Simulation summary

In2GaAl3Sb6 (Cm)
functional: HSE06@PBE
theoretical band gap: 1.00 eV

hafnium zirconium sulfide HfZrS$_4$ (C2/m, no. 12), free-standing 2D crystal, 1 layer thick
functional: PBE0@PBE
ionization energy: 7.26 eV

YScInN3 (Imm2), (010) surface, 4.7 Å film
functional: DFT-PBE
ionization energy: 3.84 eV

Cs3BrI2 (P4/mmm), (110) surface, 6.3 Å film
functional: DFT (LDA)
CBM depth below vacuum: 1.76 eV

Mg$_2$SnO$_4$ (magnesium orthostannate) (Pbam, no. 55), (010) surface plane, t$_{film}$ = 4.9 Å
functional: rigid-ion Morse (force field)
surface formation energy: 1.25 J m-2

Ag2S (Cmcm), (100) surface, 4.6 Å film
functional: DFT-PBE
ionization energy: 5.67 eV

calcium manganese antimonide CaMn$_2$Sb$_2$ (P$\bar{3}$m1, no. 164), Bi incorporated on the Sb sublattice (Bi$_{\mathrm{Sb}}$), 1 of 12 replaced
functional: DFT-PBE
substitution energy E$_{sub}$: 0.56 eV

orthorhombic calcium zirconate(100) (Pnma, no. 62), t$_{film}$ = 11.6 Å
functional: DFT-PBE
ionization energy: 6.12 eV

La3Pd2 (R-3)
functional: SevenNet-l3i5 (machine-learned potential)
E$_{form}$: -0.67 eV/atom

Ge (germanium), (311) surface plane, H-terminated 3.5 Å slab
functional: DFT-PBE
ionization energy: 5.51 eV

cadmium zinc telluride CdZnTe$_2$ (R3m, no. 160), (11$\bar{2}$0) surface plane, t$_{film}$ = 9.0 Å
functional: DFT-PBEsol
CBM depth below vacuum: 3.87 eV

LiF (lithium fluoride)
functional: DFT-PBEsol
average volume per atom: 8.0 Å³ per atom
experimental value: volume = 8.17 Å³/atom (diffraction)